Calculated properties

Formula	Space group	experiment	Theory	Result
Li6AsF3	P4/nmm	-	DFT-r2SCAN	volume 12.2 Å^3/atom
Cs7FeO2	#143	-	DFT-r2SCAN	volume 83.1 Å^3/atom
BaTiN2	Cmce	-	DFT-HSE06	calculated lowest direct bandgap 2.25 eV
NHS2F6	#1	-	r2SCAN+D4	crystal density 2.29 g cm⁻³
Cs2Pt3Se4	#166	-	HSEsol	calculated band gap E_g 2.36 eV
YbGaAl	#194	-	DFT-r2SCAN	volume 20.4 Å^3/atom
La3RuC4	#71	-	DFT-PBE	ΔE_f -0.10 eV atom⁻¹
Th13Co8Au6Pb13	R3	-	DFT-r2SCAN	highest magnetic moment on any atom 1.63 Bohr magnetons; FM stabilisation energy against the most favourable competing order -7 meV per magnetic atom
LiUOsO6	#163	-	r2SCAN+U	ΔE_f -2.21 eV atom⁻¹
Cs2SiS3	C2/m	-	DFT-HSE06	calculated lowest direct bandgap 4.10 eV
Cs2AgGdBr6	#225	-	DFT-r2SCAN	crystal density 4.63 g cm⁻³; decomposition energy (negative if stable) -7 meV per atom; cohesive energy E_c 3.44 eV atom⁻¹
LiLuW2O8	#13	-	r2SCANh	ΔE_f -2.72 eV atom⁻¹
CaFe2PtO6	C2/c	-	DFT-r2SCAN	ΔE_f -1.71 eV atom⁻¹
ScAl(OH)6	#4	-	r2SCAN+rVV10	ΔE_f -2.00 eV atom⁻¹
Rb2PaTaSe6	#186	-	r2SCAN+rVV10	ΔE_f -1.32 eV atom⁻¹
LuZrF6	Fm-3m	-	DFT-r2SCAN	calculated band gap E_g 0.56 eV
K3Ac2Te4I	Cm	-	r2SCAN+rVV10	ΔE_f -1.68 eV atom⁻¹
BeHf4N5	#160	-	DFT-r2SCAN	magnetization M 0.00 μB per atom
MgMnRh2	#225	-	DFT-r2SCAN	volume 14.2 Å^3/atom
CdMnV2O6	#11	-	PBE+U	crystal density 3.79 g cm⁻³
zincblende beryllium sulfide	#216	density = 2.36 g/cm³ (cubic, 298 K), cohesive energy = 824 kJ/mol (heats of formation)	DFT-r2SCAN	crystal density 2.36 g cm⁻³; decomposition energy (negative if stable) -1222 meV per atom; cohesive energy E_c 4.60 eV atom⁻¹
KCoMn2S4	#13	-	DFT-r2SCAN	volume 25.6 Å^3/atom
T2-MgAl2C2	-	volume = 11.49 Å³/atom (298 K, diffraction)	DFT-r2SCAN	volume 11.4 Å^3/atom
Ta2BSe2	#164	-	r2SCAN+rVV10	interlayer sliding barrier 1.51 meV/Å²; interlayer sliding barrier (at the harder gap if there are two) 1.51 meV/Å²
molybdenum pentoxide	#70	-	r2SCAN+U	magnetization M 0.00 μB per atom
iron oxyfluoride	#1	FeOF (tetragonal, P42/mnm): ordered moment = 4.8 μB (for Fe, neutron diffraction)	r2SCAN+U	highest magnetic moment on any atom 3.92 Bohr magnetons; μ_0M_s 0.00 T; FM stabilisation energy against the most favourable competing order -185 meV per magnetic atom
Ba3Ir4In4	I-43m	-	DFT-r2SCAN	compression modulus 83 GPa
potassium chlorate phase II	#160	KClO3 (P21/m): formation enthalpy = -397.7 kJ/mol (298.15 K, National Bureau of Standards evaluation of thermochemical measurements)	DFT-r2SCAN	ΔE_f -0.80 eV atom⁻¹
Be2BO2(BO3)	Ima2	-	DD-r2SCANH	DD-r2SCANH minimum direct gap minus fundamental gap 0.30 eV
scheelite-type zirconium germanate	-	-	GW (G₀W₀@r2SCAN)	calculated band gap E_g 6.33 eV
KInTe2	#119	-	DFT-HSE06	calculated band gap E_g 1.30 eV
Ba2CrOsO6	P63mc	-	r2SCAN+U	magnetization M 0.00 μB per atom